[DFT-PBEsol] Y2Se2HI (Pmm2), -1.5% biaxial strain in the (010) plane: volume = 22.7 Å3/atom
[PET-MAD-S 1.6 (machine-learned potential)] ordered InAs0.25Sb0.75 (P3m1): volume = 33.2 Å3/atom
[DFT (LDA)] Pb3S2Te (I4/mmm): volume = 27.7 Å3/atom
[AM05] Ni3Cu (Pmmm): volume = 10.6 Å3/atom
[DFT-PBE] Zr4Nb2N3 (C2/m): volume = 15.1 Å3/atom
[EAM (force field)] PdPt (Imm2): volume = 14.8 Å3/atom
[DFT-PBE] FeSi-type CoSi: volume = 10.8 Å3/atom
[DFT-PBE] ordered CoGe0.25Si0.75 (R3), at 3 GPa: volume = 11.1 Å3/atom
[PBE+D3] Sn3SSe5 (R3): volume = 26.7 Å3/atom
[PBE+U] Cs2Mn3ZrF12 (R-3m): volume = 19.4 Å3/atom
[optB88-vdW] PtAgCuAl (Pmmm): volume = 14.8 Å3/atom
[DFT-PBE] ordered Sn0.375Si0.625 (R3m), -1% biaxial strain in the (0001) plane: volume = 25.6 Å3/atom
[MACE-MPA-0 (machine-learned potential)] zinc-blende AlP (F-43m), +1% biaxial strain in the (110) plane: volume = 20.9 Å3/atom
[DFT-PBE] Pt: volume = 15.7 Å3/atom [lab value: volume = 15.08 Å³/atom (diffraction)]
[DFT-PBEsol] Ga3Al3N5P (P3m1): volume = 12.2 Å3/atom
[PET-MAD-S 1.6 (machine-learned potential)] quartz (SiO2) (P3221): volume = 12.6 Å3/atom [lab value: volume = 12.58 Å³/atom (diffraction)]
[DFT (LDA)] ordered In0.75Ga0.25As (R3m), +0.8% biaxial strain in the (0001) plane: volume = 26.4 Å3/atom
[RPBE] Na2AlBC2 (P-6m2), at 6 GPa: volume = 12.2 Å3/atom
[PET-OMAD-S (machine-learned potential)] Li2TiWO6 (R3), -0.75% uniaxial strain along [0001]: volume = 9.9 Å3/atom
[DFT-PBE] Ni6BSi2 (P-62m): volume = 10.3 Å3/atom [lab value: volume = 10.38 Å³/atom (diffraction)]
[PET-OMat-S (machine-learned potential)] Ta2W3 (C2/m): volume = 16.9 Å3/atom
[DFT-r2SCAN] ordered InGa0.5Al0.5O3 (R3), at 2.5 GPa: volume = 10.5 Å3/atom
[DFT-PBEsol] VCuCl2F (C2/m), at 4.5 GPa (remark: doubtful: it relaxed to a cell whose proportions differ from the given one's by over 8%): volume = 15.7 Å3/atom
[PET-OMAD-S (machine-learned potential)] ordered SnS1.5Te0.5 (R-3m), +1% uniaxial strain along [11-20]: volume = 25.3 Å3/atom